Crystal; Space group; System; Functional; Result; experiment
MgHg2S3 (magnesium mercury sulfide); Imm2, No. 44; -; Boltzmann equation in r²SCAN+rVV10; "share of the lattice thermal conductivity that is tunnelling between modes at 300 K by the Boltzmann equation in r2SCAN 14.85 %; ratio of the best direction's lattice thermal conductivity to the worst's at 300 K by the Boltzmann equation in r2SCAN 3.39; lattice thermal conductivity in its worst direction at 300 K by the Boltzmann equation in r2SCAN 0.48 W/(m K); mean width of the phonons, as a share of their frequency, at 300 K by the Boltzmann equation in r2SCAN 6.85 %; mean lattice thermal conductivity at 300 K by the Boltzmann equation in r2SCAN 0.92 W/(m K)"; -
Bi4As3Te; Pm, No. 6; -; r²SCAN+rVV10; volume 29.3 Å³ per atom; -
Be4GeSiSe4; R3m; -; DFT (r2SCAN); bulk modulus 78 GPa; -
Ti3Ru2RhSiP2; Amm2; -; r²SCAN+rVV10; formation energy -1.11 eV per atom; -
chalcopyrite ZnGeP2; -; -; DD-r²SCANH with spin-orbit coupling; calculated band gap 1.88 eV; band gap = 2.2 eV (chalcopyrite, 298 K)
Na4ScAs (sodium scandium arsenide); P4/nmm, No. 129; (111) slab; DFT (r2SCAN); work function 2.90 eV; -
Sr7Ge5N4; P21/m, No. 11; (10-2) slab; r²SCAN+rVV10; surface energy 0.97 J/m²; -
Cs3TaTe4 (cesium tantalum telluride); Pnma, No. 62; (011) slab; r²SCAN+rVV10; surface energy 0.23 J/m²; -
alpha-quartz SiO2; P3121; temperature: 600; DFT (r2SCAN); "lattice thermal conductivity in its best direction at 600 K by the Boltzmann equation in r2SCAN 4.53 W/(m K); mean lattice thermal conductivity with one isotope of each element at 600 K by the Boltzmann equation in r2SCAN 3.43 W/(m K); share of the heat-carrying phonons' scattering that is by four-phonon collisions at 600 K by the Boltzmann equation in r2SCAN 35.0 %; free path beyond which half of the heat is carried at 600 K by the Boltzmann equation in r2SCAN 2.5 nm; lattice thermal conductivity along a at 600 K by the Boltzmann equation in r2SCAN 2.86 W/(m K); lattice thermal conductivity along b at 600 K by the Boltzmann equation in r2SCAN 2.86 W/(m K)"; -
PbZrO3; Imma; (010) surface; DFT (r2SCAN); surface energy 0.75 J/m²; -
Mg3As2 (magnesium arsenide); Fdd2, No. 43; carriers: both; hybrid DFT (HSE06); "least vertical distance from the electrons' band to the next, near its edge, in HSE06, up to 5 eV 0.23 eV; hole mass in HSE06, in the lightest direction 0.43 mₑ; hole mass in HSE06, in the heaviest direction 0.76 mₑ; assured density-of-states mass of the holes in HSE06 0.55 mₑ; complexity factor of the holes in HSE06 0.9; assured complexity factor of the holes in HSE06 0.9"; -
NaTi2SbO6; R3; (01-12) surface; DFT (r2SCAN); surface energy 0.61 J/m²; -
ZnGd2As2O; R-3m, No. 166; gap: own, wavelength: 248, period: 100, width: 30, height: 150; Meep, on r²SCAN with the gap of VASP's LAK; "wire-grid extinction ratio at 248 nm 33.7 dB; wire-grid transmittance at 248 nm 44 %"; -
ordered Sn0.5Ge0.5Te; P63mc, No. 186; -; hybrid DFT (HSE06); calculated least direct gap 1.01 eV; -
MgTe (magnesium telluride); R3m, No. 160; -; HSE06+D3; volume 32.0 Å³ per atom; MgTe (P63mc): volume = 32.42 Å³/atom (diffraction)
LiBO2; P21/c; -; DFT (r2SCAN); "lattice thermal conductivity along a at 300 K by the Boltzmann equation in r2SCAN 10.03 W/(m K); lattice thermal conductivity along b at 300 K by the Boltzmann equation in r2SCAN 14.23 W/(m K); lattice thermal conductivity along c at 300 K by the Boltzmann equation in r2SCAN 5.13 W/(m K); free path beyond which half of the heat is carried at 300 K by the Boltzmann equation in r2SCAN 26.3 nm; mean lattice thermal conductivity with one isotope of each element at 300 K by the Boltzmann equation in r2SCAN 9.88 W/(m K); share of the heat-carrying phonons' scattering that is by four-phonon collisions at 300 K by the Boltzmann equation in r2SCAN 26.0 %"; -
CrCo20Sn2B6 (chromium cobalt tin boride); Fm-3m, No. 225; -; DFT (r2SCAN); calculated band gap 0.00 eV; -
ordered In0.5Ga12.5N2; R-3m, No. 166; -; DFT (r2SCAN); bulk modulus 73 GPa; -
Na6Cu3Ti2GeO12; Pc; -; r²SCAN+U; formation energy -1.95 eV per atom; -
SiP2S6; R3; -; r²SCAN+rVV10; "density 2.54 g/cm³; cohesive energy 3.73 eV/atom"; -
zircon-type YAsO4; I41/amd; temperature: 300, mass of: As, mass: 31.0; Boltzmann equation in r²SCAN, with As's mass set to 31; "share of the lattice thermal conductivity that is tunnelling between modes at 300 K by the Boltzmann equation in r2SCAN, with one element's mass changed 2.77 %; share of the heat-carrying phonons' scattering that is by four-phonon collisions at 300 K by the Boltzmann equation in r2SCAN, with one element's mass changed 7.3 %; free path beyond which half of the heat is carried at 300 K by the Boltzmann equation in r2SCAN, with one element's mass changed 45.2 nm; lattice thermal conductivity along a at 300 K by the Boltzmann equation in r2SCAN, with one element's mass changed 11.83 W/(m K); lattice thermal conductivity along b at 300 K by the Boltzmann equation in r2SCAN, with one element's mass changed 11.83 W/(m K); lattice thermal conductivity along c at 300 K by the Boltzmann equation in r2SCAN, with one element's mass changed 16.29 W/(m K)"; -
BaCu2SnTe4 (barium copper tin telluride); Ama2, No. 40; temperature: 300, bands: hse06, carriers: holes, doping: 19; r²SCAN's bands fitted to HSE06's (with spin-orbit coupling); band gap of the bands used, in HSE06 with spin-orbit coupling 0.80 eV; -
TlSb2O6; P-31m, No. 162; -; r²SCAN+rVV10; magnetic moment 0.00 μB per atom; -
Th2SrB2O8; R-3m, No. 166; -; r²SCAN+rVV10; static dielectric constant 26.5; -